Simulation summary

[rigid-ion Morse (force field)] magnesium aluminum oxide spinel, ε_[001] = -1%, uniaxial: cell volume per atom = 9.4 Å³/atom [experiment: unstrained MgAl2O4 (Fd-3m): volume = 9.87 Å³/atom (diffraction)]
[PET-OMAD-S (machine-learned potential)] Ge2C [I41/amd] (remark: without LO-TO splitting): maximum zone-center phonon frequency (no LO-TO splitting) = 596 1/cm
[PET-MAD-S 1.6 (machine-learned potential)] rubidium fluosilicate (Rb2SiF6) [Fm-3m]: E_f = -3.44 eV/atom [experiment: formation enthalpy = -2838 kJ/mol (single crystal, 298 K)]
[DFT-PBEsol] BeTe [F-43m], +1% uniaxial strain along [111]: VRH Poisson's ratio = 0.220, polycrystalline longitudinal elastic wave velocity vl = 4.724 km/s, polycrystalline transverse sound velocity = 2.831 km/s, Debye temperature derived from elastic moduli = 331.8 K